## tetragonal VNbLaSi₂C (space group P4/mmm, No. 123), periodic 2/2 multilayer
PBEsol results
cell volume per atom: 16 Å^3/atom

## tetragonal SnSr₆SiO₂ (space group P4/mmm, No. 123), periodic 2/2 multilayer
r2SCAN+rVV10 results
cell volume per atom: 26 Å^3/atom

## In2AsP (space group P4/mmm), 3 + 3 superlattice
r2SCAN results
cell volume per atom: 22 Å^3/atom

## monoclinic Mo₂NbZrSiGe (space group P2₁, No. 4), periodic 2/2 multilayer
PBEsol results
cell volume per atom: 16 Å^3/atom

## cubic Co₂NbMg (space group Fm3̄m, No. 225)
PBEsol results
cell volume per atom: 13 Å^3/atom

## CoNiPt2 (space group Pmmm), 1 + 1 superlattice
PBEsol results
cell volume per atom: 13 Å^3/atom

## orthorhombic CuIrRuNb (space group Pmmm, No. 47)
PET-MAD-S 1.6 (machine-learned potential) results
cell volume per atom: 14 Å^3/atom

## C49 TiSi2 (space group Cmcm)
PET-OMat-S (machine-learned potential) results
cell volume per atom: 14 Å^3/atom
experiment: TiSi2 (Fddd): volume = 14.14 Å³/atom (diffraction)

## tetragonal SnMg₂SrGe (space group I4mm, No. 107), periodic 1/1 multilayer
PBEsol results
cell volume per atom: 25 Å^3/atom

## Zn2SSe (space group I-42d)
HSE06 results
cell volume per atom: 22 Å^3/atom

## Mg2Cd2SSe3 (space group Cm)
PET-OMAD-S (machine-learned potential) results
cell volume per atom: 26 Å^3/atom

## HfVS4 (space group P-3m1)
rVV10 results
cell volume per atom: 20 Å^3/atom

## SnPbMg2Se2Te2 (space group P3m1), 2 + 2 superlattice
PBEsol results
cell volume per atom: 31 Å^3/atom

## Hf3Ti3Al2 (space group P21/m), 2 + 2 superlattice
PBEsol results
cell volume per atom: 18 Å^3/atom

## rhombohedral NiIrVSi₃ (space group R3m, No. 160)
r2SCAN+rVV10 results
cell volume per atom: 14 Å^3/atom

## tetragonal SnPtSrSiGe (space group P4mm, No. 99), periodic 1/1 multilayer
HSEsol results
cell volume per atom: 21 Å^3/atom